a learned potential, on a structure that the potential relaxed and DFT didn't run on NaW6Te8 (space group R-3) finished: equilibrium volume V_0 from ML force field relaxation only (no DFT relaxation) = 24.54 Å³ per atom, MLFF formation energy E_form of the MLFF-optimised structure without DFT re-optimisation = -0.145 eV/atom, MLP-predicted formation energy with respect to competing phases for a structure relaxed by the MLP only, without DFT = 75 meV atom⁻¹
a learned potential, on a structure that the potential relaxed and DFT didn't run on Pt3Sn (space group P63/mmc) finished: equilibrium volume V_0 from ML force field relaxation only (no DFT relaxation) = 15.91 Å³ per atom, MLFF formation energy E_form of the MLFF-optimised structure without DFT re-optimisation = -0.367 eV/atom, MLP-predicted formation energy with respect to competing phases for a structure relaxed by the MLP only, without DFT = 48 meV atom⁻¹ [expt.: Pt3Sn (Pm-3m): volume 16.00 Å³/atom (diffraction), formation enthalpy -200 kJ/mol (give or take 0.022, at 298 K, by direct calorimetry)]
a learned potential, on a structure that the potential relaxed and DFT didn't run on tetragonal Cl₁₅GdLi₃₁NO₈ (space group P4mm) finished: equilibrium volume V_0 from ML force field relaxation only (no DFT relaxation) = 13.17 Å³ per atom, MLFF formation energy E_form of the MLFF-optimised structure without DFT re-optimisation = -2.034 eV/atom, MLP-predicted formation energy with respect to competing phases for a structure relaxed by the MLP only, without DFT = 69 meV atom⁻¹
a learned potential, on a structure that the potential relaxed and DFT didn't run on HgPtO3 (space group R-3c) finished: equilibrium volume V_0 from ML force field relaxation only (no DFT relaxation) = 11.48 Å³ per atom, MLFF formation energy E_form of the MLFF-optimised structure without DFT re-optimisation = -0.426 eV/atom, MLP-predicted formation energy with respect to competing phases for a structure relaxed by the MLP only, without DFT = 130 meV atom⁻¹
a learned potential, on a structure that the potential relaxed and DFT didn't run on YB3 (space group Cmmm) finished: equilibrium volume V_0 from ML force field relaxation only (no DFT relaxation) = 11.22 Å³ per atom, MLFF formation energy E_form of the MLFF-optimised structure without DFT re-optimisation = -0.437 eV/atom, MLP-predicted formation energy with respect to competing phases for a structure relaxed by the MLP only, without DFT = 206 meV atom⁻¹
a learned potential, on a structure that the potential relaxed and DFT didn't run on orthorhombic CaGeO₅Si (space group Pbam) finished: equilibrium volume V_0 from ML force field relaxation only (no DFT relaxation) = 10.03 Å³ per atom, MLFF formation energy E_form of the MLFF-optimised structure without DFT re-optimisation = -2.814 eV/atom, MLP-predicted formation energy with respect to competing phases for a structure relaxed by the MLP only, without DFT = 85 meV atom⁻¹
a learned potential, on a structure that the potential relaxed and DFT didn't run on orthorhombic Mg₂N₈Zr₅ (space group Immm) finished: equilibrium volume V_0 from ML force field relaxation only (no DFT relaxation) = 13.83 Å³ per atom, MLFF formation energy E_form of the MLFF-optimised structure without DFT re-optimisation = -1.495 eV/atom, MLP-predicted formation energy with respect to competing phases for a structure relaxed by the MLP only, without DFT = 127 meV atom⁻¹
a learned potential, on a structure that the potential relaxed and DFT didn't run on monoclinic LuTe₃ (space group Cm) finished: equilibrium volume V_0 from ML force field relaxation only (no DFT relaxation) = 32.77 Å³ per atom, MLFF formation energy E_form of the MLFF-optimised structure without DFT re-optimisation = -0.851 eV/atom, MLP-predicted formation energy with respect to competing phases for a structure relaxed by the MLP only, without DFT = 138 meV atom⁻¹